First-principles data

Compound  Symmetry  System  Theory  V/N [A^3/atom]  experiment
NbTiSr2O6  #123  -2% (001) biaxial strain  DFT (PBE)  12.5  -
2H-CuScO2  P63/mmc  -3% biaxial strain in the (0001) plane  PET-OMat-S (machine-learned potential)  12.5  unstrained CuScO2 (P63/mmc): volume = 12.79 Å³/atom (250 K, diffraction)
PbSnTe2  P4/mmm  +2.4% uniaxial strain along [001]  r2SCAN meta-GGA  34.4  -
Sn2Cu3Ag3  #6  -  RPBE  18.0  -
Pt3FePd4  #139  -  PET-OMat-S (machine-learned potential)  15.1  -
ordered Ba0.5Sr0.5Ga4  #12  under uniaxial strain of -2% in the [100] direction  DFT (PBE)  22.5  -
W  #225  -  DFT-LDA  15.8  W (Im-3m): volume = 15.85 Å³/atom (298 K, diffraction)
TiF2Br2  #65  -  optB88-vdW  24.4  -
zincblende MgSe  #216  -  r2SCAN meta-GGA  26.2  -
Co2Tb5C6  #166  -  DFT (PBE)  16.1  -
MgNiF4  Cmmm  -  DFT (PBEsol)  10.9  -
ordered In0.5Al0.5As0.75P0.25  #6  -  DFT (PBEsol)  24.6  -